compound, space group, system, observed, functional, remark, result
tetragonal Nb₂VO₃, "P4/mmm, tetragonal", -, -, r2SCAN, -, elastic shear modulus 142 GPa; E 354 GPa
YCo14Ni6Al2B6, R3m, -, -, r2SCAN, -, magnetic moment per atom 0.7 μB/atom
trigonal Se₃O₄, "P3₁21, trigonal", -, -, HSE06, -, theoretical VBM–CBM gap 2.3 eV
Zn2NCl, P-3m1, -, Zn2NCl (Pna21): band gap = 3.21 eV, HSE06, -, theoretical VBM–CBM gap 1.3 eV
rhombohedral Th₂SiC, "R-3m, rhombohedral", (01-15) slab, -, r²SCAN+rVV10, -, specific surface energy 1.3 J/m^2
orthorhombic In₃GaO₆, "Pna2₁, orthorhombic", -, -, HSE06, -, cell volume per atom 13 Å^3/atom
tetragonal KRh₄Zn₂As₂, "P4/mmm, tetragonal", -, -, r2SCAN, -, D_calc 7.64 g/cc; energy of cohesion 4.00 eV atom⁻¹; DOS at E_F 0.382 per eV per atom
alpha-molybdenum trioxide, "Pnma, orthorhombic", -, -, r²SCAN+rVV10, -, self-trapping energy E_ST for electrons 0.22 eV; energy of the self-trapped electron level below the conduction band edge 0.71 eV
rhombohedral AgZrS₂, "R-3m, rhombohedral", -, -, r2SCAN, -, cell volume per atom 20 Å^3/atom
Sm4Ru7Ge6, Im-3m, -, -, r2SCAN, -, E_f -0.6 eV atom⁻¹
N-phase sodium niobate, -, "ion: O, by: vacancy, directions: 3", -, "a search for hops corrected in HSE06 (with a learned potential, which alone relaxed some or all structures)", here with no correction for the supercell's size, O vacancy migration barrier for 3D diffusion (HSE06) 0.33 eV
trigonal GeSi₄Br₂, "P-3m1, trigonal", (10-12) slab, -, r²SCAN+D4, -, specific surface energy 0.8 J/m^2
trigonal Pt₃CuAu₅, "P31m, trigonal", -, -, r2SCAN, -, D_calc 18.74 g/cc; formation energy with respect to competing phases 44 meV/atom; energy of cohesion 4.25 eV atom⁻¹; DOS at E_F 0.41 per eV per atom
Cu13O7, P-1, -, -, r²SCAN+U, -, D_calc 6.12 g/cc; formation energy with respect to competing phases 30 meV/atom; DOS at E_F 0.11 per eV per atom
trigonal gallium telluride, "P-3m1, trigonal", -, "GaTe (C2/m): band gap = 1.65 eV (micro-photoluminescence); GaTe (P63/mmc): smallest direct gap = 1.45 eV (film, optical transmission)", HSE06, -, theoretical direct gap E_g^dir 1.36 eV; theoretical band gap including spin-orbit coupling 1.17 eV
cubic Li₂MgNi₃O₈, "P4₃32, cubic", (100) slab, -, r2SCAN, -, E_ads(H) with this run's functional -2.69 eV
monoclinic Be₂BPN₄, "Pc, monoclinic", -, -, r2SCAN, -, D_calc 3.32 g/cc; formation energy with respect to competing phases 33 meV/atom; energy of cohesion 5.73 eV atom⁻¹
trigonal Ga₈Sb₃Se₈, "P-3, trigonal", -, -, an optimally tuned hybrid with spin-orbit coupling, -, theoretical VBM–CBM gap 1.1 eV
monoclinic NiFeTh₃N₅, "C2/m, monoclinic", -, -, r²SCAN+rVV10, the magnetic order is undecided, highest magnetic moment on any atom 2.17 μB; J_s 0.26 T; absolute spin polarisation at the Fermi level 35 %; energy change from FM to the most stable non-FM ordering 2 meV per magnetic atom
orthorhombic ZrCu₂Si₂, "Cmcm, orthorhombic", -, -, r2SCAN, -, bulk modulus 137 GPa
hexagonal W₂Cr₃Ga, "P6₃/mmc, hexagonal", -, -, revTPSS, -, cell volume per atom 13 Å^3/atom
orthorhombic CoNi₂, "Cmcm, orthorhombic", -, -, r2SCAN, -, bulk modulus 224 GPa
tetragonal HfNi₂Si₂, "I4/mmm, tetragonal", "(104) slab, treated as non-magnetic", -, r2SCAN, -, specific surface energy 2.0 J/m^2
hexagonal Mn₃Sb, "P6₃/mmc, hexagonal", -, -, r2SCAN, -, E_f 0.0 eV atom⁻¹
hexagonal ScNbCoAl₃, "P6₃mc, hexagonal", (11-22) slab, -, r2SCAN, -, specific surface energy 1.9 J/m^2
cubic IrPSe, "P2₁3, cubic", -, -, r²SCAN+rVV10, -, magnetic moment per atom 0.0 μB/atom
hexagonal Ca₄Fe₅Ni₆, "P-62m, hexagonal", -, -, r2SCAN, -, D_calc 5.21 g/cc; energy of cohesion 3.93 eV atom⁻¹; DOS at E_F 0.551 per eV per atom
triclinic KAlAs₂S₅, "P1, triclinic", -, -, r2SCAN, -, elastic shear modulus 11 GPa; E 27 GPa
orthorhombic Ba₂Ti₃NbAs₄O₂, "Cmmm, orthorhombic", -, -, r2SCAN, -, elastic shear modulus 44 GPa; E 111 GPa
trigonal Zn₆Hf₇N₁₄, "P3, trigonal", -, -, r2SCAN, -, D_calc 9.05 g/cc; formation energy with respect to competing phases 144 meV/atom; energy of cohesion 5.52 eV atom⁻¹; DOS at E_F 0.41 per eV per atom
tetragonal Nb₆AlBi, "I4/mmm, tetragonal", -, -, r2SCAN, -, D_calc 8.27 g/cc; formation energy with respect to competing phases 55 meV/atom; energy of cohesion 5.66 eV atom⁻¹; DOS at E_F 0.66 per eV per atom
rhombohedral Ir₅Si₃, "R-3m, rhombohedral", -, -, r2SCAN, -, theoretical VBM–CBM gap 0.0 eV